- VPtSSe3 [P3m1], -3% biaxial strain in the (0001) plane: PBE+D3(BJ) a-axis length 3.474 Å, cell parameter along the c axis 10.87 Å, crystallographic density Dx 7.529 g/cm^3, average nearest-neighbor distance 2.453 Å, shortest bond length from Pt to its first coordination sphere 2.477 Å, first-shell Pt bond distance (max.) 2.482 Å
- InAlGa₂O₆ [R3, #146], uniaxial strain ε = +1% along [11̄00]: PBE0@PBE computed minimum vertical band gap 4.810 eV
- CoNi₂Cu₂ [R3m, #160]: EAM (force field) V/N 11 A^3/atom
- SrCaTi₂O₆ [I4̄2m, #121]: DFT (r2SCAN) computed minimum vertical band gap 2.630 eV
- InAl₃AsSb₃ [R3m, #160]: SevenNet-l3i5 (machine-learned potential) V/N 30 A^3/atom
- NaWO₃ [Pm3̄m, #221]: DFT (r2SCAN) (remark: doubtful) density of states N(E) averaged over approximately EF ± 0.2 eV 0.194 states/eV per atom
- IrWO₅ [Amm2, #38]: CHGNet 0.3.0 (machine-learned potential) V/N 14 A^3/atom
- ZnCu2 [I4/mmm], +1% biaxial strain in the (001) plane: revPBE V/N 13 A^3/atom
- LaAsIn₂O₆ [P3̄m1, #164]: WC (remark: doubtful: it includes the strain energy of another functional's geometry) ΔEf -1.8 eV per atom
- RuCo2Ni2Si10 [R3m], -1.5% uniaxial strain along [1-100]: PET-OMat-S (machine-learned potential) V/N 13 A^3/atom
- LiZn [R-3m]: DFT-PBE density of states N(E) averaged over approximately EF ± 0.2 eV 0.331 states/eV per atom, average Fermi velocity 9.758 10⁵ m/s
- Fe3NiB2 [Fmm2]: MACE-MPA-0 (machine-learned potential) modulus of rigidity (Hill average) 128.0 GPa, polycrystalline Young's modulus (Hill) 322.5 GPa, polycrystalline Poisson's ratio ν (Hill average) 0.260, longitudinal acoustic velocity (polycrystalline average) 7.181 km s⁻¹, aggregate shear-wave velocity VS 4.090 km s⁻¹, Debye temperature derived from elastic moduli 651.5 K
- PdCo2Pt3Ni2 [P4mm]: MACE-MPA-0 (machine-learned potential) ΔEf -0.1 eV per atom
- potassium diiodoargentate [P3̄m1, #164]: PBE+D4 (remark: without LO-TO splitting) highest optical phonon frequency at Γ 137 cm-1
- HfTiZr₂O₈ [I4̄2m, #121], uniaxial strain ε = +1.5% along [001]: DFT (r2SCAN) a-axis length 5.019 Å, cell parameter along the c axis 10.56 Å, crystallographic density Dx 6.701 g/cm^3, average nearest-neighbor distance 1.980 Å, shortest bond length from Ti to its first coordination sphere 1.856 Å, first-shell Ti bond distance (max.) 1.856 Å
- Mo₆InS₈ [R3̄, #148], (0001) plane strained biaxially by -2.25%: DFT (r2SCAN) computed bandgap energy 0.0 eV
- BiSb5Se6 [P3m1]: MACE-MPA-0+D3(BJ) (machine-learned potential) ΔEf -0.3 eV per atom
- AgCu₂Sn [F4̄3m, #216], pressure: 8 GPa: PW91 V/N 15 A^3/atom
- BP [P-6m2]: DFT (r2SCAN) ΔEf 1.0 eV per atom [expt.: BP (cubic, F-43m): formation enthalpy = -27.6 kcal/mol (298 K)]
- NbP [P-6m2]: rSCAN density of states N(E) averaged over approximately EF ± 0.2 eV 0.237 states/eV per atom
- NbMoCo4 [F-43m]: DFT-PBEsol ΔEf -0.1 eV per atom
- aluminium tantalate [Pbcn, #60], uniaxial strain ε = -2% along [010]: DFT-PBEsol CBM effective mass 1.10 m_0
- vanadium(III) oxyfluoride [P2₁, #4]: PBE+U maximum site-projected spin moment 1.970 μ_B
- YSc₃O₆ [R3, #146], (112̄0) plane strained biaxially by +4.5%: DFT-PBE V/N 13 A^3/atom
- PtPd₂NiSi₄ [Pm, #6]: DFT-PBE V/N 14 A^3/atom
- Zr2Se3S3, sheet, -2% biaxial strain in its plane: DFT-PBE computed bandgap energy 0.0 eV
- aluminum nitride [F4̄3m, #216], uniaxial strain ε = +0.8% along [111]: DFT-PBEsol energy relative to the unstrained structure 0.837 meV per atom, longitudinal stress in uniaxial tension (+) or compression (−) 3.321 GPa
- ordered Sn₀.₅Ge₀.₅ [F4̄3m, #216]: MACE-MPA-0 (machine-learned potential) V/N 28 A^3/atom
- mercuric sulfide [P6₃/mmc, #194]: PET-OMat-S (machine-learned potential) (remark: doubtful: it includes the strain energy of another functional's geometry) ΔEf 0.1 eV per atom [expt.: HgS (phase not stated): formation enthalpy = -58.2 kJ/mol, or -0.302 eV/atom (298 K)]
- MnNiAs₂ [P3̄m1, #164], -3.6% biaxial strain in (0001), no Poisson relaxation: MACE-MPA-0 (machine-learned potential) (remark: not the ground state; doubtful: it relaxed to a cell whose proportions differ from the given one's by over 8%) energy relative to the unstrained structure 29.49 meV per atom, half-trace of the in-plane stress tensor (compression negative) -7.815 GPa
- SrTi2Mn2O9 [Pmmn]: PBE+U a-axis length 3.788 Å, lattice constant b 14.35 Å, cell parameter along the c axis 6.189 Å
- sodium indium tungstate [P2/c, #13], 0% unlike-species pairs, P2/c ordering: DFT (r2SCAN) V/N 12 A^3/atom [expt.: NaInW2O8 (P2/c): volume = 12.27 Å³/atom (diffraction)]